Calculated properties

We ran r2SCAN+D3(BJ)-ATM on MoNaSO (R3m, #160) (-1% (0001) biaxial strain) and found that its electronic density of states near the Fermi level (within about 0.2 eV) is 0.375 states/eV per atom, its average Fermi velocity is 4.745 10⁵ m/s, its E(ε) − E(0) is 2.007 meV per atom and its average in-plane normal stress (+ tensile, − compressive) is -2.328 GPa.
We ran DFT (PBE) on a two-dimensional (2D) nanosheet of NbCoS₄ and found that its work function Φ is 5.22 eV.
We ran PW91 on tantalum nitride (P6₃/mmc, #194) and found that its electronic density of states near the Fermi level (within about 0.2 eV) is 0.170 states/eV per atom and its average Fermi velocity is 4.069 10⁵ m/s.
When 2H-tin disulfide is calculated with PBE+D3(BJ), the volume is 22.5 A^3/atom.
When Zr₂CaSrO₆ (P4/mmm, #123) is calculated with MACE-MPA-0+D3(BJ) (machine-learned potential), the formation enthalpy is -3.36 eV atom⁻¹.
We ran DFT (PBE) on CrTmC₂ (Pnma, #62) and found that its a-axis length is 5.324 Å, its lattice constant b is 3.412 Å and its cell length c is 10.08 Å.
When TlFe₃Te₃ (P6₃/m, #176) (+2% [0001] uniaxial strain) is calculated with DFT (PBEsol), the electronic density of states near the Fermi level (within about 0.4 eV) is 0.646 states/eV per atom, the near-EF spin polarization is 35.36 %, the largest local magnetic moment (spin contribution) is 2.080 μB, the E(ε) − E(0) is 2.054 meV per atom and the tension-positive uniaxial stress is 1.632 GPa.
We ran DFT (PBE) on HfCrN₂ (P4/mmm, #123) and found that its lowest zone-centre optic mode frequency (negative when imaginary) is 152.8 cm⁻¹.
We ran PET-MAD-S 1.6 (machine-learned potential) on pyrite palladium diselenide (uniaxially strained by -3% along [111], zero transverse strain) and found that its E(ε) − E(0) is 6.356 meV per atom and its tension-positive uniaxial stress is -3.373 GPa.
In the lab, VSrO3 (Pm-3m) shows a volume of 11.32 Å³/atom (diffraction). We ran SevenNet-0 (machine-learned potential) on cubic VSrO₃ (Pm-3m, #221) and found that its volume is 11.9 A^3/atom.
When TiSnBa₂O₆ (P4/mmm, #123) (+0.5% (110) biaxial strain) is calculated with DFT (PBE), the me* is 0.28 m_e.
We ran DFT (PBEsol) on TiTaNb2Co4 (Amm2) and found that its electronic density of states near the Fermi level (within about 0.2 eV) is 0.924 states/eV per atom.
When InGa4As2Sb3 (I-4m2) (+1.6% biaxial strain in the (001) plane) is calculated with DFT (PBEsol), the volume is 27.7 A^3/atom.
We ran r2SCAN+D3(BJ) on CsCl-type HgLi (Pm-3m, #221) and found that its C44 is 33.86 GPa, its νH is 0.270, its aggregate compressional wave velocity VP is 2.673 km/s, its polycrystalline transverse sound velocity is 1.499 km/s and its Debye temperature (elastic) is 191.7 K.
When Mg0.5Zn0.5O (alloy) is measured, the band gap is 4.5 eV (film, metastable solid solution). When ordered Mg₀.₅Zn₀.₅O (Cm, #8) (P3m1 configuration) is calculated with HSE06 hybrid DFT, the calculated band gap is 3.40 eV.
When hafnium silicate (R-3m, #166) is calculated with DFT (PBEsol), the reciprocal of the direction-averaged inverse hole effective mass is 0.927 m_e.
We ran PBE+D3(BJ) on MoSeTe (R3m, #160) and found that its lowest zone-centre optic mode frequency (negative when imaginary) is 139.0 cm⁻¹, its average high-frequency dielectric constant is 16.83 and its orientationally averaged refractive index in the long-wavelength limit is 4.103.
We ran DFT (PBE) on ordered Zr₀.₅Ti₄.₅Ge₃ (Amm2, #38) (at p = 6 GPa) and found that its electronic density of states near the Fermi level (within about 0.4 eV) is 0.721 states/eV per atom.
We ran r2SCAN+D3(BJ) on AlB₇N₈ (P-6m2, #187) (at p = 1 GPa) and found that its volumetric strain is -2.856 %.
When NiCo (Fm-3m) is measured, the ordered moment is 1.8 μB (for Co, neutron diffraction). When NiCo (R-3m, #166) is calculated with BLYP, the electronic density of states near the Fermi level (within about 0.4 eV) is 1.158 states/eV per atom, the near-EF spin polarization is -67.14 % and the largest local magnetic moment (spin contribution) is 1.576 μB.
We ran RPBE on zirconium monogermanide (Cmcm, #63) and found that its formation enthalpy is -0.56 eV atom⁻¹.
When Cs2LiLaCl6 (P4/mmm) (P4/mmm order with 33% unlike pairs) is calculated with CHGNet 0.3.0 (machine-learned potential), the volume is 37.9 A^3/atom.
When Sn₃Ag₁₂Sb (Pmm2, #25) is calculated with PET-OMat-S (machine-learned potential), the volume is 19.6 A^3/atom.
When a two-dimensional (2D) nanosheet of ordered CdS₀.₅Se₀.₅ is calculated with SCAN (remark: doubtful), the ionization energy is 4.96 eV.